At the r2SCAN+rVV10 level, ReTc$_5$Sn$_2$As$_{12}$ (Cmc2$_1$) shows a net magnetic moment μ of 0.0 μ_B/atom. According to Boltzmann equation in PET-OMat, on a structure that the potential relaxed and DFT didn't, La$_2$Th$_2$O$_7$ (P$\bar{4}$m2) (temperature: 300) has an off-diagonal fraction κ$_{OD}$/κ$_L$ at room temperature (phonon Boltzmann transport, MLFF) of 10 %, a four-phonon scattering fraction for heat-carrying phonons at room temperature (BTE, MLIP) of 7 % and a thermal-conductivity-weighted median phonon mean free path at room temperature from the BTE with a machine-learning interatomic potential of 12.7 nm. At the DFT-r2SCAN level, NdTaO4 (P21/c) shows a volume of 13 A^3/atom. As measured, NdTaO4 (C2/c) has a volume of 13.06 Å³/atom (diffraction). According to HSE06 (with r2SCAN's spin-orbit coupling added), monoclinic Ag$_2$Mo$_2$O$_7$ (P2$_1$/c) (gap: HSE06, wavelength: 589, thickness: 500) has a theoretical band gap including spin-orbit coupling of 3.14 eV and a theoretical band gap indirectness with SOC (E$_{dir}$ − E$_g$) of 0.04 eV. When Ag2Mo2O7 (P-1) is measured, the band gap is 2.63 eV (diffuse reflectance). According to r2SCAN+rVV10, Tl$_4$AuI$_3$ (Im$\bar{3}$m) has a net magnetic moment μ of 0.0 μ_B/atom. According to evGW0, β-Ga2O3 (C2/m) has a theoretical band gap of 5.2 eV. As measured, it has a band gap of 4.7 eV (β, approximate). According to DFT-r2SCAN, Ca5Pd2 (C2/c) has a D$_{calc}$ of 3.26 g/cc, a ΔE vs. competing phases of -5 meV/atom, a cohesive energy of 3.14 eV atom⁻¹ and a DOS(E$_F$) of 0.57 per eV per atom. According to r2SCAN+rVV10, Cs$_2$Sn$_2$BrCl$_5$ (P2$_1$/c) has a heat of formation of -1.7 eV atom⁻¹. According to PBEsol with the coupling to phonons, InPb$_3$ (R$\bar{3}$m) has a γ of 10.09 mJ/(mol K²). At the DFT-HSE06 level, ZnThN$_2$ (Cmc2$_1$) shows a theoretical E$_g$ (direct) of 2.29 eV. According to DFT-PBE, SnTa$_2$Se$_4$ (R3m) has a D$_{calc}$ of 7.91 g/cc, a ΔE vs. competing phases of 18 meV/atom, a cohesive energy of 4.99 eV atom⁻¹ and a DOS(E$_F$) of 0.68 per eV per atom. According to r2SCAN+rVV10, CsIn$_2$As$_2$ (I4/mmm) has a volume of 32 A^3/atom. According to vdW-DF-cx, ZrSi$_2$S$_6$ (C2/m) has a volume of 21 A^3/atom. According to DFT-r2SCAN, AgAlCl4 (Pmn21) has a D$_{calc}$ of 2.96 g/cc, a ΔE vs. competing phases of 7 meV/atom and a cohesive energy of 3.36 eV atom⁻¹. At the r2SCAN, of the electrons alone, at long wavelengths level, RbTaO$_3$ (R$\bar{3}$) shows a real part of the refractive index of 1.834 and a birefringence of 0.213. According to r2SCAN+rVV10, ilmenite-type NiMnO$_3$ (R$\bar{3}$) has a largest local moment of 2.41 μB, a μ$_{0M}$ of 0.25 T and a magnetic energy difference ΔE = E$_{other}$ − E$_{FM}$ (lowest-energy other order) of -120 meV per magnetic atom. Experimentally, NiMnO3 (R-3) has an ordered moment of 2.2 μB (for Mn, neutron diffraction) and a saturation magnetisation of 0.126 T (ilmenite, 298 K). According to DFT-PBEsol, CoNiBe$_2$ (Fm$\bar{3}$m) has a ρ(300 K) of 4 μΩ·cm. At the DFT-r2SCAN level, YThAs$_2$ (R$\bar{3}$m) shows a heat of formation of -1.7 eV atom⁻¹. According to DFT-PBEsol, Li$_2$Cd$_2$In (R3m) has a rigidity modulus of 19 GPa and a tensile modulus of 50 GPa. According to DFT-r2SCAN, antifluorite Na$_2$O has a D$_{calc}$ of 2.45 g/cc and a ΔE vs. competing phases of -379 meV/atom. Experimentally, it has a density of 2.39 g/cm³ (fluorite, X-ray). At the rev-vdW-DF2 level, LiZnN (P4/nmm) shows a net magnetic moment μ of 0.0 μ_B/atom. At the DFT-HSE06 level, Ge4Te2IBr3 (R3m) shows a theoretical E$_g$ (direct) of 1.54 eV. According to DFT-r2SCAN, Na$_2$CaRhSi (P4/nmm) has an imaginary part of the interband dielectric function averaged over 800–2500 nm of 28.5, a spectrally averaged (700–1350 nm) volume-normalised absorption of a small nanosphere in water of 8.2 μm² per μm³ and a spectrally averaged (400–700 nm) volume-normalised absorption of a small nanosphere in water of 50.3 μm² per μm³. According to DFT-r2SCAN, Ac$_3$Cu$_2$Ge$_4$ (C2/m) has a rigidity modulus of 51 GPa and a tensile modulus of 124 GPa.